Computed values

Compound; Space group; System; Theory; Remark; Atomic volume [Å3/atom]; measured
Cu2CdGeSSe3; Cm, monoclinic; at a pressure of 2 GPa; HSE06 hybrid DFT; -; 22; -
BaMnZnF6; P312, trigonal; -; r2SCAN meta-GGA; -; 16; -
Pb2MgSnTe4; P2/m, monoclinic; -; PET-OMAD-S (machine-learned potential); -; 31; -
ZrRhPdAu; Pmmm, orthorhombic; -0.8% [010] uniaxial strain; PET-MAD-S 1.6 (machine-learned potential); -; 16; -
Ta2Mo3; Fmmm, orthorhombic; -; r2SCAN+SOC; -; 17; -
TiPdGe; P-62m, hexagonal; -; optB88-vdW; -; 16; volume = 15.52 Å³/atom (293 K, diffraction)
Mg2CdZn2Se5; R3m; +1% biaxial strain in the (0001) plane; DFT (PBEsol); -; 25; -
Sc2ZnGeN4; I-4; +0.8% biaxial strain in the (110) plane; r2SCAN meta-GGA; -; 13; -
Ta3WMo2; P4/mmm; -; r2SCAN meta-GGA; -; 17; -
D022 VNi3; -; -; r2SCAN meta-GGA; -; 11; volume = 11.14 Å³/atom (diffraction)
copper aluminum diselenide (CuAlSe2); P42/m, tetragonal; -; vdW-DF2; -; 30; CuAlSe2 (I-42d): volume = 21.54 Å³/atom (diffraction)
gallium monoxide (GaO); Immm, orthorhombic; -; GFN1-xTB (tight binding); doubtful: it relaxed to a cell whose proportions differ from the given one's by over 8%; 15; -
Cs2ThBr3Cl2I; Fmm2, orthorhombic; -; MACE-MPA-0 (machine-learned potential); -; 44; -
Mn8B3C; P422, tetragonal; -; r2SCAN meta-GGA; -; 8; -
ZnGaAlS2O2; C2, monoclinic; under biaxial strain of -2% in the (001) plane; r2SCAN meta-GGA; -; 16; -
Sc2TiB6; P6/mmm, hexagonal; -; DFT (PBEsol); -; 9; -
La3YO; Pm-3m, cubic; at a pressure of 1.5 GPa; HSE06 hybrid DFT; -; 27; -
YZrNi4Al2; P-6m2, hexagonal; -; PET-OMat-S (machine-learned potential); -; 16; -
YAgSi; P-62m; -; DFT-LDA; -; 19; -
Sr2Sn3O8; C2/m, monoclinic; -; r2SCAN meta-GGA; -; 15; -
CdMg3SeTe3; R3m, rhombohedral; at a pressure of 2 GPa; DFT (PBEsol); -; 30; -
cadmium metaborate (CdB2O4); Cccm, orthorhombic; +0.8% [100] uniaxial strain; DFT (PBEsol); -; 9; -
Cu3Ti; Fm-3m, cubic; -; DFT-LDA; -; 12; -
Cs2Pd3Se4; Fmmm, orthorhombic; -; MACE-MPA-0 (machine-learned potential); -; 30; -
MoGeSi; I4mm; -; r2SCAN meta-GGA; -; 14; -
zinc-blende GaN; F-43m; -; Stillinger-Weber (force field); -; 11; GaN (P63mc): volume = 11.52 Å³/atom (diffraction)
In2ZnGeN4; I-4, tetragonal; -; HSE06 hybrid DFT; -; 13; -
MgScCu4; F-43m, cubic; +2% [111] uniaxial strain; DFT (PBEsol); -; 14; -
Fr2CdTe2; Ibam, orthorhombic; -; r2SCAN+SOC; -; 48; -
CrSi; P213; -; PET-OMAD-S (machine-learned potential); -; 12; volume = 12.33 Å³/atom (diffraction)
GaB2As2Sb; Imm2, orthorhombic; -; r2SCAN meta-GGA; -; 18; -
Li2HgGeS2Se2; C2, monoclinic; -; DFT (PBEsol); -; 22; -